Simulation summary

We ran r2SCAN on ScGaN2 (P2/m) (-2.4% biaxial strain in the (100) plane) and found that its lowest zone-centre optic mode frequency (negative when imaginary) is 82.93 cm^-1.
When MoTa2 (P4/nmm, no. 129) is calculated with EAM (force field), the bulk modulus K is 212 GPa.
We ran SCAN+rVV10 on CdYLa2 (P4/mmm, no. 123) and found that its avg. Fermi velocity vF is 2.725 10⁵ m/s.
We ran HSE06 on KNaCu2TeSe (C2/m) and found that its D_calc is 4.461 g/cm³, its mean distance to the closest neighbouring atom is 2.731 Å, its lattice parameter a is 19.74 Å, its lattice parameter b is 4.311 Å, its lattice parameter c is 7.472 Å and its conventional-cell β is 112.1 deg.
When HfZrIn (P63/mmc) is calculated with revTPSS (remark: doubtful: it includes the strain energy of another functional's geometry), the excess enthalpy over a mechanical mixture of P63/mmc Zr2In and P63/mmc Hf2In is 3.124 meV/atom.
When OsOBr2 (Immm, no. 71) is calculated with HSE06+D3(BJ), the mean atomic volume is 20.2 Å³ per atom.
When TlAuBr4 (C2/m, no. 12) is calculated with r²SCAN+rVV10, the theoretical electronic band gap is 0.93 eV.
When MgBeSn2P2As2 (P1) (+2% biaxial strain in the (001) plane) is calculated with DD-r²SCANH, the theoretical direct gap Eg,dir is 1.524 eV.
We ran LDA on 2H-GaCuO2 (P6_3/mmc, no. 194) and found that its theoretical direct gap Eg,dir is 1.697 eV. Experimentally, GaCuO2 (Pna21) has an optical gap of 1.47 eV (at an unstated temperature, by diffuse reflectance, on a powder).
When YPdP (P63/mmc) (+2% biaxial strain in the (0001) plane) is calculated with HSE06, the theoretical electronic band gap is 0.00 eV.
When ZnCdMgTe3 (P1, no. 1) is calculated with TASK, the hole conductivity effective mass (directional harmonic mean) is 0.354 m₀.
We ran r²SCAN+SOC on VNb4ZrN6 (R3, no. 146) and found that its DOS within ~0.4 eV of EF is 0.309 states/eV per atom.